First-principles data

With MACE-MPA-0 (machine-learned potential), we obtain for YCo2In (P63/mmc, No. 194) a volume of 18 Å³/atom.

Calculations on CO2 (I-42d) with GAM yield a volume of 8 Å³/atom. As measured, CO2 (Pa-3) has a volume of 14.82 Å³/atom (150 K, diffraction).

With DFT-PBEsol, we obtain for ZrTa2W8 (C2/m, No. 12) a volume of 16 Å³/atom.

Calculations on Cu2InGa4 (C2/m, No. 12) (+1.5% biaxial strain in the (100) plane) with PET-OMAD-S (machine-learned potential) yield a volume of 17 Å³/atom.

With r²SCAN+D3(BJ), we obtain for C16H4F6P2O2 (P-1, No. 2) a volume of 12 Å³/atom.

With DFT-PBEsol, we obtain for Mo3CAs (Cmcm, No. 63) (+1% biaxial strain in the (001) plane) a volume of 14 Å³/atom.

With DFT (LDA), we obtain for InGaPAs (Pm) a volume of 23 Å³/atom.

Calculations on Cd7Se3Te4 (R3m, No. 160) with Stillinger-Weber (force field) yield a volume of 31 Å³/atom.

Calculations on Mn2CoFe3 (Cmmm) with MEAM (force field) yield a volume of 12 Å³/atom.

With DFT-PBEsol, we obtain for Li2Ba2BiSb (Imma, No. 74) a volume of 31 Å³/atom.

With PET-MAD-S 1.6 (machine-learned potential), we obtain for Nb11W (Immm, No. 71) (-1.5% uniaxial strain along [010]) a volume of 18 Å³/atom.

Calculations on CoTiF6 (Fm-3m, No. 225) with DFT-PBEsol yield a volume of 14 Å³/atom.

With DFT-HSE06, we obtain for CoNi2Sn8 (P-1, No. 2) a volume of 22 Å³/atom.

With DFT-PBEsol, we obtain for Ca3In2Ge4 (C2/m) a volume of 24 Å³/atom.

Calculations on ditantalum silicide (Ta2Si) (I4/mcm, No. 140) (+0.8% uniaxial strain along [100]) with HISS yield a volume of 16 Å³/atom.

Calculations on C5N4 (R3c, No. 161) with PET-MAD-S 1.6+D3(BJ) (machine-learned potential) yield a volume of 16 Å³/atom.

With DFT-PBEsol, we obtain for InGa4N2As3 (R3m) (-1.2% uniaxial strain along [11-20]) a volume of 19 Å³/atom.

With DFT-PBEsol, we obtain for Ti2NbNi3Cu3Al3 (Imm2, No. 44) (at 15 GPa) a volume of 12 Å³/atom.

With DFT-r2SCAN, we obtain for Sc5Ag4Li (P4/mmm, No. 123) a volume of 20 Å³/atom.

With DFT-PBEsol, we obtain for HfFe2Pd9 (P4/mmm) (-1% biaxial strain in the (110) plane) a volume of 14 Å³/atom.

With r²SCAN+D3(BJ), we obtain for Ti4PtSe10 (P-3m1, No. 164) a volume of 22 Å³/atom.

Calculations on HgZnTe2 (P63mc) with DFT-PBEsol yield a volume of 31 Å³/atom.

With DFT-r2SCAN, we obtain for Mg4LaGa3 (P4/mmm, No. 123) a volume of 23 Å³/atom.

With DFT-PBEsol, we obtain for FeRhPt (I4mm, No. 107) (remark: not the ground state) a volume of 13 Å³/atom.

Calculations on ordered Sn0.4375Ge0.4375Si0.125 (P3m1, No. 156) (-2% biaxial strain in the (10-10) plane) with PET-MAD-S 1.6 (machine-learned potential) yield a volume of 27 Å³/atom.

Calculations on Sc4CoAu2Ga (R-3m, No. 166) with SG4 yield a volume of 18 Å³/atom.

Calculations on Zr8V3CrIr4 (Pm-3m) with DFT-r2SCAN yield a volume of 18 Å³/atom.

Calculations on Lu2SeO5 (Aem2, No. 39) with rVV10 yield a volume of 14 Å³/atom.

With DFT-PBEsol, we obtain for HfTiLiCuSn4 (Pmm2) a volume of 19 Å³/atom.

With DFT-PBEsol, we obtain for Hg2Zn2S3Te (R3m, No. 160) (-0.5% biaxial strain in the (11-20) plane) a volume of 24 Å³/atom.

Calculations on Cd6SnO8 (Fm-3m, No. 225) (at 2 GPa) with DFT-HSE06 yield a volume of 14 Å³/atom.

Calculations on Rh5Pt4 (I4/mmm, No. 139) (+0.75% uniaxial strain along [110]) with DFT-PBEsol yield a volume of 14 Å³/atom.